Formula; Space group; Case; Functional; Remark; Result; experiment
intermetallic Zr₈Ru₃Zn; P4/mmm, #123; -; PBEsol; -; "unit-cell edge length a 3.256 Å; cell length c 21.25 Å; ρ 8.094 g cm⁻³; ⟨d_NN⟩ 2.822 Å"; -
LuO₂P₂YZn₂; P2/m, #10; -; MACE-MPA-0+D3(BJ) (machine-learned potential); -; E_f -2.0 eV atom⁻¹; -
4H-Ge; P63/mmc; -; PBEsol0; -; calculated direct band gap 1.063 eV; -
Ga4Al4P5As3; Pmm2; at 8 GPa; r²SCAN; -; "largest As–ligand distance in the first coordination shell 2.377 Å; relative volume change -7.715 %"; -
C₅H₆IN₃O₂; P2₁2₁2₁, #19; under 0.5 GPa; HSE06+D3(BJ); -; calculated direct band gap 2.599 eV; C5H6IN3O2 (P212121) at ambient pressure: optical gap 2.53 eV (UV-Vis transmission cutoff)
CrTa₄NbSi₆ (chromium tantalum niobium silicide); P2/m, #10; -; PET-OMat-S (machine-learned potential); without LO-TO splitting; highest phonon wavenumber at q = 0 (without LO–TO splitting) 412 cm^-1; -
intermetallic Fe₇Pt₉; I4/mmm, #139; -; SevenNet-0 (machine-learned potential); not the ground state; average volume per atom 14 Å3/atom; -
nickel diselenide; P3̄m1, #164; -; PBEsol+DMFT; -; "max. long-lived d moment (PM state) 0.073 μB; maximum equal-time d-shell moment 1.083 μB; quasiparticle mass enhancement 1/Z 1.147"; -
intermetallic SrMg₂Zn₂; I4/mmm, #139; -; HISS; -; calculated band gap 0.0 eV; -
BaLaNSe; Pca2₁, #29; -; MACE-MPA-0 (machine-learned potential); without LO-TO splitting; highest phonon wavenumber at q = 0 (without LO–TO splitting) 463 cm^-1; -
Ga₂S₂Se₃Zn₂; P3̄m1, #164; -; SCAN+rVV10; -; average volume per atom 21 Å3/atom; -
palladium diselenide; Pa3̄, #205; [010] axis strained uniaxially by +2%; LDA+SOC; -; "strain energy 0.588 meV per atom; σ (uniaxial, tension positive) 0.884 GPa"; -
SrPdH₆ (strontium palladium hydride); R3̄m, #166; fixed SrNiH₆ cell; PBEsol; -; calculated band gap 1.3 eV; -
CaO₈Sb₂Sn; C2/m, #12; fixed SrSnSb₂O₈ cell; GW (G0W0@r²SCAN); -; calculated band gap 3.5 eV; -
chalcopyrite copper aluminum disulfide; I4̄2d, #122; -; LC-ωPBE; -; calculated band gap 8.0 eV; band gap 3.5 eV (chalcopyrite, direct)
CdSn₂ZnO₄ (cadmium tin zinc oxide); Imm2, #44; -; HSE06; -; calculated direct band gap 1.561 eV; -
La₃Sb₂Te; P3̄m1, #164; -; r²SCAN; -; "DOS near E_F (about ±0.2 eV) 0.368 states/eV per atom; G_VRH 31.47 GPa; E_Hill 79.44 GPa; C11 96.26 GPa; C12 29.52 GPa; C13 42.16 GPa"; -
intermetallic Co₃Ni; P4/mmm, #123; -; PET-OMat-S (machine-learned potential); without LO-TO splitting; highest phonon wavenumber at q = 0 (without LO–TO splitting) 249 cm^-1; -
copper gallium telluride; Pm, #6; -; PBEsol+D3(BJ); -; DOS near E_F (about ±0.2 eV) 0.049 states/eV per atom; -
BaO₆RhSb; P3̄1c, #163; fixed BaRhBiO₆ cell; HSE06; -; net magnetic moment μ 0.2 μ_B/atom; -
Ge₂HfO₈Ti; I4̄, #82; biaxially strained by +1.6% in the (001) plane; HSE06; -; "strong optical absorption onset E_onset at 10 μm⁻¹ 4.239 eV; power reflection coefficient at 589 nm 13.93 %; real part of the complex refractive index at 589 nm 2.191; Im(ñ) at 589 nm 0.000; real part of the complex refractive index at 193 nm 2.473; Im(ñ) at 193 nm 0.901"; -
GeH3BCl5PSi; P21/m; at 1 GPa; DD-RSH-CAM; -; calculated direct band gap 5.527 eV; -
OSeSn; P3₁, #144; -; mBJ; -; directionally averaged hole effective mass (harmonic mean) 1.780 m₀; -
Pb₂HfNbO₆ (lead hafnium niobium oxide); Fm3̄m, #225; -; LDA; -; E_f -2.6 eV atom⁻¹; -